Simulation summary

Task: estimate the DFT (PBEsol) result for the (110) face of Fe2PtNi (Pmmm) (8.5 Å thick film).
Answer: work function φ 5.13 eV

Q: What does DFT (PBE) give for the (100) face of zinc metasilicate (ZnSiO3) (C2/m) (11.8 Å thick film)?
A: The electron affinity χ is 5.01 eV.

Task: estimate the DFT (PBEsol) result for ordered Ta0.2Nb0.8N (I4/m).
Answer: volume 10.5 Å3/atom

Task: estimate the DFT (PBEsol) result for a neutral O vacancy defect (site 3 of 4) in Sr3VMnO8 (R3m) (26-atom supercell).
Answer: net spin magnetisation per cell 5.999 μB

Task: estimate the DFT (PBEsol) result for the (110) face of TiNbRu2 (P4/mmm) (6.5 Å thick film) (remark: doubtful).
Answer: N(E) within ~0.2 eV of EF 0.777 states/eV per atom

Task: estimate the PBE+D3(BJ) result for ordered Mg0.5Hg0.5I2 (P21/m).
Answer: enthalpy of formation -0.95 eV per atom

Q: What does DFT (PBE) give for the (001) face of ordered Si0.5Ge0.5 (Pnma) (H-terminated 3.4 Å slab)?
A: The theoretical band gap Eg is 1.43 eV.
As measured, Si0.5Ge0.5 (alloy, amorphous) has an optical gap of 1.43 eV (film, hydrogenated a-Si,Ge:H, about 50 at.% Ge, magnetron sputtered, Tauc plot).

Task: estimate the HSE06@PBE result for a neutral S vacancy defect in β-gallium(II) sulfide (P63/mmc) ((0001)-oriented, in-plane biaxial strain of +1%, supercell size 32 atoms).
Answer: theoretical largest energy gap near the Fermi level 0.912 eV and theoretical E_gap (HOMO-LUMO) 0.912 eV
Measurements on undoped GaS (beta polytype, hexagonal, P63/mmc) find a band gap of 2.53 eV (300 K, photomodulated reflectance).

Task: estimate the optB88-vdW result for the (100) face of C54 titanium digermanide (5.0 Å thick film).
Answer: work function φ 3.92 eV

Task: estimate the DFT (PBE) result for Zr2CSn MAX phase (P63/mmc).
Answer: unit-cell parameter a 3.380 angstrom, c-axis length 14.68 angstrom, ρ 7.159 g/cm^3, average nearest-neighbor distance 2.515 angstrom and shortest interatomic contact 2.315 angstrom
As measured, Zr2CSn (P63/mmc) has a = 3.358 Å (powder) and a density of 7.16 g/cm³ (211 MAX phase, theoretical density from lattice parameters).

Q: What does DFT (r2SCAN) give for a W substitutional on Nb in MgTaNbO6 (P-421m) (substitution level 1/4) (remark: doubtful: differences from other cells or methods may come from unequal k-meshes, smearings or other settings)?
A: The maximum site-projected spin moment is 0.233 μB.

Task: estimate the SevenNet-l3i5 (machine-learned potential) result for the (100) face of Fe2CoNi (I4/mmm) (5.5 Å thick film).
Answer: specific surface energy 2.90 J m-2

Task: estimate the DFT-LDA result for the (110) surface of FeRu (P4/mmm) (5.4 Å film) (remark: doubtful).
Answer: theoretical band gap Eg 0.00 eV

Task: estimate the optB86b-vdW result for the (11-20) face of TiCrC2 (R-3m) (4.4 Å thick film) (remark: doubtful).
Answer: N(E) within ~0.2 eV of EF 0.599 states/eV per atom

Task: estimate the hybrid DFT (HSE06) result for the (001) face of rutile vanadium dioxide (P42/mnm) (4.2 Å thick film).
Answer: theoretical band gap Eg 1.85 eV
Measurements on bulk VO2 (phase not stated) find a band gap of 0.6 eV (insulating phase).

Q: What does DFT (PBE) give for the (0001) surface of Ti3S4 (P63/m) (6.7 Å film)?
A: The work function φ is 4.50 eV.

Q: What does DFT (PBE) give for the (101) face of CsMn2P2 (I4/mmm) (3.7 Å thick film)?
A: The work function φ is 3.83 eV.

Q: What does DFT (PBEsol) give for ordered Cs0.5Rb0.5O (Imm2)?
A: The orientationally averaged effective hole mass (harmonic average) is 1.796 m_e, the maximum phonon frequency at Γ (simulation cell) is 835.8 1/cm and the mixing enthalpy with respect to Immm CsO and Immm RbO is 5.889 meV per atom.

Task: estimate the DFT (PBE) result for a Se substitutional on S (site 2 of 6) in ordered Hg0.5Zn0.5S (P3m1) (substitution level 1/18).
Answer: unit-cell parameter a 4.036 angstrom, c-axis length 20.08 angstrom, average of the 4 shortest interatomic distances from the doping site 2.597 angstrom and volume change per atom 0.799 %

Task: estimate the DFT (PBEsol) result for Ag (Fm-3m).
Answer: N(E) within ~0.4 eV of EF 0.277 states/eV per atom, orientationally averaged unscreened plasma frequency 9.226 eV and orientationally averaged ρλ figure of merit 8.325 10⁻¹⁶ Ω m²
As measured, Ag (Fm-3m) has a plasma energy of 9 eV.

Task: estimate the DFT (PBE) result for a Ge substitutional on Sb in sodium orthoantimonate (Na3SbO4) (P-43n) (substitution level 1/4).
Answer: net spin magnetisation per cell 1 μB and maximum site-projected spin moment 0.244 μB

Q: What does PET-MAD-S 1.6 (machine-learned potential) give for the (11-20) face of Mg2PBr (R3m) (12.7 Å thick film)?
A: The specific surface energy is 0.44 J m-2.

Q: What does DFT (PBE) give for the (100) face of monoclinic gallium oxide (11.9 Å thick film) (remark: doubtful: it includes the strain energy of another functional's geometry)?
A: The specific surface energy is 0.53 J m-2.

Q: What does DFT (PBE) give for the (110) surface of MoReS2Te2 (Imm2) (5.0 Å film)?
A: The work function φ is 4.73 eV.